Computed values

PtPdNi2Ge4 [Pm] (-3% uniaxial strain along [001]) was studied in MACE-MPA-0 (machine-learned potential), where its volume equals 15.2 Å³/atom.
In experiments on GaP (P63mc), a = 3.842, c = 6.335 Å (nanostructure, synchrotron X-ray diffraction). In experiments on unstrained GaP (zincblende, F-43m), the density is 4.13 g/cm³ (300 K). Within PBE, wurtzite GaP (-1.2% uniaxial strain along [11-20]) is found to have a lattice constant a of 3.880 Å, a lattice constant c of 6.404 Å, a density of 4.036 g/cm³, a mean distance to the nearest neighbour of 2.372 Å, a shortest distance from P to its first shell of neighbours of 2.372 Å and a longest distance from P to its first shell of neighbours of 2.391 Å.
GeBiSbS4 [I-4m2] was studied in MACE-MPA-0 (machine-learned potential), where its volume equals 24.1 Å³/atom.
Within r2SCAN, WHfO4 [Pmn21] (remark: doubtful: the average over energy may be far from the value at the Fermi level itself, and can even change the other way) is found to have a density of states within about 0.4 eV of the Fermi level of 0.338 states/eV per atom.
Within r2SCAN, Zr3Mo2VN6 [P3m1] is found to have a magnetic moment of 0.11 μB/atom.
Within PBE, WMoAl10 [P312] (+2% biaxial strain in the (0001) plane, other dimensions held) is found to have a density of states within about 0.4 eV of the Fermi level of 0.204 states/eV per atom.
AlGaO3 [R3c] (+1.2% biaxial strain in the (0001) plane) was studied in LDA, where its lowest optical phonon at the zone centre (negative if imaginary) equals 194.6 cm⁻¹, its mean electronic relative permittivity equals 3.772, its long-wavelength refractive index (mean over directions) equals 1.942 and its birefringence (extraordinary less ordinary index) equals -0.042.
Within PBEsol, Ba4Mg2In2Si3Ge [Fmm2] is found to have a theoretical band gap of 0.00 eV.
Pb3ZrTi2O9 [Pmm2] (+1% biaxial strain in the (100) plane) was studied in r2SCAN (remark: doubtful), where its hole mass (harmonic mean over directions) equals 0.559 m_e.
Within PBEsol, a sheet of Ga2Se2Te (on the lattice of Sb2Se2Te) (remark: doubtful) is found to have a work function of 5.91 eV.
Within r2SCAN, SnPbHf2O6 [Amm2] (-1% biaxial strain in the (010) plane) is found to have a hole mass (harmonic mean over directions) of 0.574 m_e, an energy relative to the unstrained cell of 2.445 meV/atom and a mean in-plane stress, positive in tension of -2.569 GPa.
ZrAl3-type Pd3In (started as I4/mmm (form 1)) was studied in LDA (remark: doubtful), where its density of states within about 0.2 eV of the Fermi level equals 0.367 states/eV per atom.
Li2MgSb [P4/mmm] (on the lattice of Li2MgBi) was studied in PBE, where its elastic constant C13 equals 7.70 GPa, its elastic constant C33 equals 52.23 GPa, its elastic constant C44 equals 20.92 GPa, its Poisson's ratio (Hill average) equals 0.140, its longitudinal speed of sound in a polycrystal equals 4.313 km/s and its transverse speed of sound in a polycrystal equals 2.792 km/s.
HfZrTa2O8 [C222] was studied in PBE, where its density equals 7.635 g/cm³, its mean distance to the nearest neighbour equals 2.054 Å, its lattice constant a equals 5.721 Å, its lattice constant b equals 10.09 Å, its lattice constant c equals 5.723 Å and its mean distance from the Ta site to its 6 nearest neighbours equals 2.054 Å.
Cr3Si-type Nb3Pt (+1% biaxial strain in the (001) plane) was studied in PET-OMat-S (machine-learned potential), where its energy relative to the unstrained cell equals 4.450 meV/atom and its mean in-plane stress, positive in tension equals 4.033 GPa.
Within LAK, HfGeO4 [Cmmm] (+2% biaxial strain in the (001) plane) is found to have a theoretical band gap of 2.40 eV.